Calculated properties

According to r2SCAN meta-GGA, Rh3SnZn2 (space group P-3m1, trigonal) has a Fermi-level density of states g(EF) in the presence of SOC of 0.23 per eV per atom.

According to r2SCAN meta-GGA, YZn (space group Pnma, orthorhombic) (remark: metallic, and in good metals electrons carry most of the heat) has a B/G of 1.94, a P-wave velocity VP of 4.40 km s⁻¹, a shear-wave speed cs of 2.44 km s⁻¹, a Debye sound velocity vD of 2.71 km s⁻¹, a Debye temperature of 283 K and a minimum lattice thermal conductivity of 0.63 W/m·K. In experiments on YZn (Pm-3m), the Debye temperature is 307 K (from the elastic constants, on a single crystal).

At the r2SCAN+rVV10 level, C12H12BiI3N2 (space group P-1) shows a G of 5.8 GPa, a Young's modulus of elasticity of 15.0 GPa, a Poisson's coefficient ν of 0.30, a crystallographic density Dx of 2.98 g cm⁻³, a bulk modulus B of 8.4 GPa and a Ranganathan–Ostoja-Starzewski anisotropy index of 19.

According to r2SCAN meta-GGA, Mn2Pt8P (space group P4/mmm) has an unscreened free-electron (Drude) plasma energy of 4.58 eV, a smallest eigenvalue of the unscreened plasma frequency tensor of 4.27 eV, a plasmonic quality factor −ε1/ε2 at 633 nm of 0.12, a solar absorptance at zero transmittance of 37 %, a visible light transmission (VLT) through a 10 nm film of 17 % and a spectral extent of optical hyperbolicity of 0.00 eV.

According to r2SCAN+U, BMnNiO4 (space group Pc, monoclinic) has an average net Bader charge per Ni atom of 1.37 e, an average net Bader charge per Mn atom of 1.86 e, an average net Bader charge per B atom of 2.41 e and an average net Bader charge per O atom of -1.41 e.

At the r2SCAN+SOC level, C16H10Br12 (space group P-1) shows an energy separation of the spin-split valence bands of 0.00 meV, a valence-band spin-splitting coefficient α of 0.00 eV Å, a magnitude of the conduction-band spin splitting of 0.00 meV and a CB spin-splitting coefficient α of 0.00 eV Å.

According to r2SCAN meta-GGA, Sc3Zr (space group P-6m2, hexagonal) has a formation enthalpy of 0.01 eV/atom.

According to r2SCAN meta-GGA, YbHg2 (space group P6/mmm) has a shortest Hg–Hg bond length of 2.83 Å and a closest Yb–Hg contact distance of 3.33 Å.

According to r2SCAN+rVV10, Re4O9Cl8 (space group P-1) has a number of electrons in occupied 5d states per Re atom of 4.2, a normalized first moment of the occupied Re 5d projected density of states about the VBM of -6.08 eV, a number of electrons in occupied 2p states per O atom of 4.5, a normalized first moment of the occupied O 2p projected density of states about the VBM of -4.87 eV, a number of electrons in occupied 3p states per Cl atom of 5.3 and a normalized first moment of the occupied Cl 3p projected density of states about the VBM of -3.06 eV.

According to r2SCAN meta-GGA, MnRu5Si4 (space group P4/mmm, tetragonal) (remark: metallic, and in good metals electrons carry most of the heat) has a B/G of 2.28, a P-wave velocity VP of 6.69 km s⁻¹, a shear-wave speed cs of 3.52 km s⁻¹, a Debye sound velocity vD of 3.94 km s⁻¹, a Debye temperature of 504 K and a minimum lattice thermal conductivity of 1.4 W/m·K.

At the r2SCAN+rVV10 level, Br2O2Rb2 (space group P-3m1, trigonal) shows a number of electrons in occupied 4p states per Rb atom of 6.0, a normalized first moment of the occupied Rb 4p projected density of states about the VBM of -8.88 eV, a number of electrons in occupied 4p states per Br atom of 5.8, a normalized first moment of the occupied Br 4p projected density of states about the VBM of -0.34 eV, a number of electrons in occupied 2p states per O atom of 3.8 and a normalized first moment of the occupied O 2p projected density of states about the VBM of -5.60 eV.

According to r2SCAN meta-GGA, AgO4W (space group P2/c, monoclinic) has a cell volume per atom of 12.6 Å³ per atom.

At the r2SCAN+rVV10 level, C12H4N2S2 (space group P-1, triclinic) shows a m*_DOS (electrons) of 2.7 m_0, a 300 K effective density of conduction-band states NC of 1.1e+20 per cm³, a gap to the next-higher conduction band of 0.03 eV, an effective mass of holes of 3.0 m_0, a hole density-of-states effective mass of 5.4 m_0 and an effective density of states in the valence band at room temperature of 3.1e+20 per cm³.

According to HSE06 hybrid DFT, C6H4Au2Cl6N2S2 (space group C2/c, monoclinic) has a calculated band gap of 2.44 eV.

According to r2SCAN meta-GGA, GaSb2Zr5 (space group I4/mcm, tetragonal) has a R at λ = 450 nm of 41 %, a R at λ = 550 nm of 44 %, a R at λ = 633 nm of 48 % and a R at λ = 650 nm of 50 %.

According to r2SCAN+rVV10, EuHgKSe3 (space group Cmcm, orthorhombic) has a Fermi-level density of states g(EF) in the presence of SOC of 0.52 per eV per atom.